Simulation summary

[DFT-LDA] Ru₂AsO (Pmm2, no. 25): atomic volume = 12.5 Å³/atom
[DFT (PBE)] Zn₄Se₃Te (Cm, no. 8), +1% uniaxial strain along [010]: strain energy per atom = 0.482 meV per atom, axial stress under uniaxial loading (tensile positive) = 0.678 GPa
[DFT (r2SCAN)] PbSnTe₂ (Pmm2, no. 25) (remark: without LO-TO splitting): highest Γ-point phonon frequency = 88 cm⁻¹; vs expt.: Pb0.5Sn0.5Te (alloy, cubic rocksalt, Fm-3m): highest zone-centre phonon = 41.13 cm⁻¹ (300 K, inelastic neutron scattering)
[rVV10] WMo3O12 (Pm), +1% uniaxial strain along [100]: calculated E_g = 1.63 eV
[PBEsol+D3(BJ)] InSb (R3̄m, no. 166), at 2 GPa: average DOS within approximately ±0.2 eV of the Fermi level = 0.527 states/eV per atom, Fermi-surface average of v_F = 12.95 10⁵ m/s
[PBE+D3(BJ)] MgSn₃Zn₂O₆ (Pm, no. 6), -0.5% biaxial strain in the (001) plane: strain energy per atom = 0.345 meV per atom, average in-plane stress (tensile positive) = -0.532 GPa
[DFT (PBEsol)] LaNaOS (P4/nmm, no. 129): lowest optical phonon frequency at Γ (imaginary shown as negative) = 58.98 cm⁻¹
[rigid-ion Morse (force field)] MgZnO₂ (P3m1, no. 156), +1.5% biaxial strain in the (0001) plane: atomic volume = 11.9 Å³/atom
[DFT-LDA] ScIn₃O₆ (R3, no. 146), -1% uniaxial strain along [11-20]: lattice parameter a = 5.421 angstrom, length of lattice vector c = 14.41 angstrom, density = 6.644 g cm⁻³, mean nearest-neighbor separation = 2.081 angstrom, shortest O–X distance (X in the first shell) = 2.043 angstrom, longest center-to-vertex distance in the O coordination polyhedron = 2.259 angstrom
[DFT (PBEsol)] FeCoMnNi (Pmmm, no. 47): atomic volume = 10.4 Å³/atom
[MACE-MPA-0 (machine-learned potential)] MnAlO₃ (P1̄, no. 2), +1.2% biaxial strain in the (001) plane: atomic volume = 10.0 Å³/atom
[PET-MAD-S 1.6 (machine-learned potential)] PtZnSe₂ (C2/m, no. 12): lowest optical phonon frequency at Γ (imaginary shown as negative) = -47.66 cm⁻¹
[HSE06@PBE] sellaite (MgF₂), -4.5% uniaxial strain along [100]: calculated minimum direct energy gap = 9.416 eV; vs expt.: unstrained MgF2 (P42/mnm): optical gap = 11.8 eV (single crystal, approximate one-photon absorption edge)
[DFT (r2SCAN)] MoS₂, nanosheet, on the lattice of VS2: E_vac − E_F = 5.21 eV
[DFT-LDA] Sc₄InAl₂N₇ (R3m, no. 160): calculated minimum direct energy gap = 1.570 eV
[DFT (PBE)] Ba₂SrSn₃O₉ (P4/mmm, no. 123): atomic volume = 14.4 Å³/atom